When O8 Si1 Sn6 [#186] (+1% uniaxial strain along [0001]) is calculated with PET-OMat-S (machine-learned potential), the mean atomic volume is 19.1 A^3/atom. Experimentally, unstrained O8 Si1 Sn6 (P63mc) has a volume of 18.77 Å³/atom (diffraction). When Hf1 Nb1 O4 [#115] is calculated with PET-OMat-S (machine-learned potential), the mean atomic volume is 11.1 A^3/atom. We ran PET-OMAD-S (machine-learned potential) on Ag1 W3 [#221] and found that its mean atomic volume is 15.7 A^3/atom. When ordered InP0.6As0.4 [#8] (-1% uniaxial strain along [001]) is calculated with GFN1-xTB (tight binding), the mean atomic volume is 27.0 A^3/atom. We ran DFT (PBEsol) on Te1 Zn1 [#181] and found that its mean atomic volume is 25.1 A^3/atom. As measured, Te1 Zn1 (F-43m) has a volume of 28.22 Å³/atom (diffraction). When ReMo3S8 [P-6m2] is calculated with GFN1-xTB (tight binding) (remark: doubtful: it relaxed to a cell whose proportions differ from the given one's by over 8%), the mean atomic volume is 17.7 A^3/atom. We ran r2SCAN meta-GGA on La1 Pt2 Ti1 [#225] (remark: not the ground state) and found that its mean atomic volume is 20.5 A^3/atom. We ran MEAM (force field) on L10 FePt [P4/mmm] (+1% biaxial strain in the (001) plane) and found that its mean atomic volume is 13.4 A^3/atom. In experiments on unstrained FePt (P4/mmm), the volume is 13.80 Å³/atom (diffraction). We ran PET-OMAD-S+D3(BJ) (machine-learned potential) on In2Al2SbPAs2 [P1] (P1 order with 56% unlike pairs) and found that its mean atomic volume is 25.2 A^3/atom. When Cr1 Ga4 [#229] is calculated with DFT (PBEsol), the mean atomic volume is 17.5 A^3/atom. We ran DFT (PBE) on Ni2 Pd1 Pt1 Si4 [#6] (-1.2% biaxial strain in the (001) plane) and found that its mean atomic volume is 13.5 A^3/atom. We ran GFN1-xTB (tight binding) on wurtzite BeTe and found that its mean atomic volume is 21.4 A^3/atom. We ran DFT (PBEsol) on C3 Si5 [#6] (+1% uniaxial strain along [100]) and found that its mean atomic volume is 12.7 A^3/atom. We ran MACE-MPA-0 (machine-learned potential) on Ge1 In1 Sb1 Te4 [#119] (at 8 GPa) and found that its mean atomic volume is 27.3 A^3/atom. When rocksalt CaSe [#225] (+1.5% uniaxial strain along [110]) is calculated with PET-OMat-S+D3(BJ) (machine-learned potential), the mean atomic volume is 25.5 A^3/atom. When Hf1 N4 Nb1 Ti1 W1 [#10] is calculated with DFT (PBEsol), the mean atomic volume is 10.3 A^3/atom.